According to rVV10, C1 O2 in P4$_2$/mnm (P = 2 GPa) has a V/N of 12.1 Å³/atom. When C1 O2 (Pa-3) at ambient pressure is measured, the volume is 14.82 Å³/atom (150 K, diffraction). At the HSE06 level, TaMo15 in Pm-3m (+1.5% biaxial strain in the (001) plane) shows a V/N of 15.9 Å³/atom.